Calculated properties

[r²SCAN+rVV10] AuBiSb (C2): imaginary part of the dielectric constant due to interband transitions at 3 eV = 15, imaginary part of the dielectric constant due to interband transitions at 5 eV = 6.1
[r²SCAN+rVV10] GeS (Imm2): hole eff. mass (c direction) = 0.40 m0, hole mass along the b-axis = 0.54 m0, m*h,a = 1.3 m0; vs measured: GeS (orthorhombic layered, Pnma): hole mass = 2.44 m_e (along c, 77 K, ARPES), hole mass = 1.59 m_e (along b, 77 K, ARPES)
[DFT-r2SCAN] Ca2InSi2 (Cmmm): unscreened plasma energy of the conduction electrons = 4.54 eV, minimum unscreened plasma energy over polarizations = 4.32 eV, lowest plasmon energy ħω_pl = 12.78 eV, −Re(ε)/Im(ε) at a wavelength of 633 nm = 0.11, percentage of solar radiation absorbed by an opaque slab = 47 %, VLT (10 nm film) = 30 %
[GW (G0W0@r²SCAN)] Ca2NbMoO6 (C2/m): calculated band gap = 1.56 eV
[DFT-r2SCAN] AlNi₂Zn₂ (Imma): unscreened plasma energy of the conduction electrons = 4.87 eV, minimum unscreened plasma energy over polarizations = 3.58 eV, lowest plasmon energy ħω_pl = 15.15 eV, −Re(ε)/Im(ε) at a wavelength of 633 nm = 0.45, percentage of solar radiation absorbed by an opaque slab = 40 %, VLT (10 nm film) = 39 %
[r²SCAN+U] Ca₃CoO₁₂Se₄ (I4₁/a): valence band effective density of states Nv at 300 K = 4.4e+20 per cm³, ΔE to next VB (same spin) = 0.00 eV, magnitude of the VBM offset between spin channels = 0.55 eV
[DFT-r2SCAN] Ba₁₁C₂N₁₀ (P4₂/mnm): conduction-band effective mass parallel to the ab plane = 0.69 m0, electron effective mass along [001] = 0.63 m0
[DFT-r2SCAN] AuPtScY (P4mm): Drude plasma energy ħΩ_p = 5.93 eV, square root of the mean-square Fermi velocity = 6.23 ×10⁵ m/s, product of electrical resistivity ρ and carrier mean free path λ = 9.23 ×10⁻¹⁶ Ω m², minimum plasma energy ħω_p = 5.52 eV, Drude plasma energy (maximum over directions) = 6.12 eV, ρλ along the most favorable axis = 8.83 ×10⁻¹⁶ Ω m²
[r²SCAN+rVV10 shifted to the HSE06 gap] CsO₂Pt (Cmcm): refractive index along the a axis at 589 nm = 1.72, b-axis refractive index at 589 nm = 2.05, refractive index at 589 nm for light polarized along c = 1.20
[DFT-r2SCAN] CaNPSr₂ (P4/mmm): 11 component of the elastic stiffness tensor in Voigt notation = 134 GPa, 12 component of the elastic stiffness tensor in Voigt notation = 14.9 GPa, 13 component of the elastic stiffness tensor in Voigt notation = 21.1 GPa, 33 component of the elastic stiffness tensor in Voigt notation = 140 GPa, 44 component of the elastic stiffness tensor in Voigt notation = 43.8 GPa, 66 component of the elastic stiffness tensor in Voigt notation = 34.9 GPa
[DFT-r2SCAN] Ba3Ca13 (P-6m2): ρ = 2.04 g/cm³
[DFT-r2SCAN] Ni₆PSb₂ (P-62m): density of states at the Fermi level = 0.67 per eV per atom
[DFT-r2SCAN] As₂HfNi₄ (P4₂/mnm): average Hf Bader charge = 1.76 e, average Ni Bader charge = -0.07 e, average As Bader charge = -0.74 e
[r²SCAN+U] CaNiOs2O8 (Cmmm): magnetic moment per atom = 0.00 μB/atom
[DFT-r2SCAN] GdFeC2 (Amm2): largest sphere-integrated spin magnetisation = 6.96 Bohr magnetons
[r²SCAN+rVV10] C₁₆H₁₄N₄O₅ (P-1): calculated band gap = 2.54 eV
[DFT-r2SCAN] tetragonal tribasic sodium phosphate: in-plane (ab) hole effective mass = 36 m0, hole eff. mass (c direction) = 21 m0
[DFT-r2SCAN] B₂InIr₅Sc₂ (P4/mbm): number of 5p electrons per indium atom in filled states = 2.4, indium 5p band centre (filled states only, Fermi level at zero) = -4.10 eV, number of 2p electrons per boron atom in filled states = 2.6, boron 2p band centre (filled states only, Fermi level at zero) = -5.22 eV
[DFT-r2SCAN] MnRh₆Zn (P4/mmm): calculated band gap = 0.00 eV
[r²SCAN+rVV10] HfS₄Sr₂ (P2₁/m): average electron effective mass = 0.68 m0
[r²SCAN+rVV10] C11H9N3O2S (P21): m*h (32° off [10−1]) = 1.5 m0, m*h (19° off [101]) = 5.1 m0, hole mass along the b-axis = 23 m0
[DFT-r2SCAN] Pt₇Si₄Y₃ (C2/m): unscreened plasma energy of the conduction electrons = 2.90 eV, minimum unscreened plasma energy over polarizations = 2.36 eV, lowest plasmon energy ħω_pl = 17.48 eV, percentage of solar radiation absorbed by an opaque slab = 48 %, VLT (10 nm film) = 28 %, hyperbolic window width = 0.00 eV
[DFT-r2SCAN] AuCoY₄ (P-1): number of 4d electrons per yttrium atom in filled states = 2.1, yttrium 4d band centre (filled states only, Fermi level at zero) = -1.49 eV, number of 3d electrons per cobalt atom in filled states = 7.9, cobalt 3d band centre (filled states only, Fermi level at zero) = -1.87 eV, number of 5d electrons per gold atom in filled states = 9.5, gold 5d band centre (filled states only, Fermi level at zero) = -5.04 eV
[r²SCAN+rVV10] Cl₈CsPu₂Tl (P2/m): magnetic moment per atom = 0.00 μB/atom
[DFT-r2SCAN] Ce₂Cu₄LaSi₄ (Immm): partial DOS of La 5d states at EF per eV and La atom = 0.67, partial DOS of La 4f states at EF per eV and La atom = 0.044, partial DOS of Ce 5d states at EF per eV and Ce atom = 0.54, partial DOS of Ce 4f states at EF per eV and Ce atom = 1.59, partial DOS of Cu 3d states at EF per eV and Cu atom = 0.10, partial DOS of Si 3p states at EF per eV and Si atom = 0.25
[r²SCAN+rVV10] C15H12N6OPbS2 (P-1): number of 6s electrons per lead atom in filled states = 1.9, mean energy of the filled lead 6s states measured from the valence band edge = -5.74 eV, number of 6p electrons per lead atom in filled states = 1.1, mean energy of the filled lead 6p states measured from the valence band edge = -3.40 eV, number of 2p electrons per carbon atom in filled states = 2.6, mean energy of the filled carbon 2p states measured from the valence band edge = -5.14 eV
[DFT-r2SCAN] C₂Hf₄SeTe (P-6m2): average atomic basin volume of hafnium from Bader analysis = 13.0 Å³, average atomic basin volume of carbon from Bader analysis = 15.0 Å³, average atomic basin volume of tellurium from Bader analysis = 27.7 Å³, average atomic basin volume of selenium from Bader analysis = 23.8 Å³
[DFT-r2SCAN] AtH₂Na₃ (I4/mmm): in-plane (ab) hole effective mass = 2.9 m0, hole eff. mass (c direction) = 0.52 m0
[DFT-HSE06] Ba₃CrO₉Sn₂ (C2/m): calculated band gap = 2.25 eV
[DFT-r2SCAN] TiO(SO₄)·H₂O (P2₁2₁2₁): calculated band gap = 3.06 eV
[DFT-r2SCAN] Sc6Pd5Bi (Immm): average atomic basin volume of scandium from Bader analysis = 11.3 Å³, average atomic basin volume of palladium from Bader analysis = 25.8 Å³, average atomic basin volume of bismuth from Bader analysis = 31.1 Å³
[r²SCAN+rVV10] AgBaPS₄ (I-4): closest P–S contact distance = 2.05 angstrom, closest Ag–S contact distance = 2.51 angstrom, closest Ba–S contact distance = 3.12 angstrom